{"formula": "Cu6Ni2Sm3KSi6As2", "sg": "P-4m2", "xc": "r2SCAN meta-GGA", "modulus of rigidity [GPa]": 48, "modulus of elasticity [GPa]": 116}
{"formula": "TaTe2", "sg": "C2/m", "xc": "r²SCAN+D4", "modulus of rigidity [GPa]": 27, "modulus of elasticity [GPa]": 67}
{"formula": "Ho2SiO4Te", "sg": "Pbcm", "xc": "r2SCAN meta-GGA", "modulus of rigidity [GPa]": 62, "modulus of elasticity [GPa]": 159}
{"formula": "lanthanum yttrium germanide (LaYGe2)", "sg": "Pmn2_1", "xc": "DFT (PBEsol)", "modulus of rigidity [GPa]": 51, "modulus of elasticity [GPa]": 126}
{"formula": "Fe-Ni compound FeNi2", "sg": "Cmcm", "xc": "r2SCAN meta-GGA", "modulus of rigidity [GPa]": 79, "modulus of elasticity [GPa]": 209}
{"formula": "PdMg9Si10P20", "sg": "I-4", "xc": "r2SCAN meta-GGA", "modulus of rigidity [GPa]": 38, "modulus of elasticity [GPa]": 98}
{"formula": "AlLiSi2C3", "sg": "Cmc2_1", "xc": "r2SCAN meta-GGA", "modulus of rigidity [GPa]": 165, "modulus of elasticity [GPa]": 381}
{"formula": "bismuth indium tin oxide (BiInSn2O8)", "sg": "Immm", "xc": "r2SCAN meta-GGA", "modulus of rigidity [GPa]": 79, "modulus of elasticity [GPa]": 206}
{"formula": "WO3 (tungsten trioxide)", "sg": "Pmn2_1", "xc": "r2SCAN meta-GGA", "modulus of rigidity [GPa]": 61, "modulus of elasticity [GPa]": 159}
{"formula": "Fe2O3", "sg": "Ia-3", "xc": "r²SCAN+U", "modulus of rigidity [GPa]": 83, "modulus of elasticity [GPa]": 219, "experiment": "Fe2O3 (R-3c): Young's modulus 228 GPa (298 K); Fe2O3 (α-alumina structure, R-3c): shear modulus 88.2 GPa (single crystal, 300 K, dislocation shear modulus from single-crystal stiffnesses, not isotropic average)"}
{"formula": "ordered MgHf0.5Ti0.5O3", "sg": "Ibca", "xc": "r²SCAN+U", "modulus of rigidity [GPa]": 92, "modulus of elasticity [GPa]": 234}
{"formula": "Hf-Cu-Ga compound HfCu6Ga6", "sg": "Immm", "xc": "r2SCAN meta-GGA", "modulus of rigidity [GPa]": 72, "modulus of elasticity [GPa]": 183}
{"formula": "MoBi6O9Cl6", "sg": "C2/m", "xc": "r²SCAN+D4", "modulus of rigidity [GPa]": 30, "modulus of elasticity [GPa]": 76}
{"formula": "Ca7Y5Os4O24", "sg": "P1", "xc": "r2SCAN meta-GGA", "modulus of rigidity [GPa]": 73, "modulus of elasticity [GPa]": 189}
{"formula": "alpha-gallium germanium telluride", "xc": "r²SCAN+rVV10", "modulus of rigidity [GPa]": 23, "modulus of elasticity [GPa]": 56}
{"formula": "zinc molybdenum oxide (Zn3MoO6)", "sg": "P-42_1m", "xc": "r²SCAN+rVV10", "modulus of rigidity [GPa]": 54, "modulus of elasticity [GPa]": 142}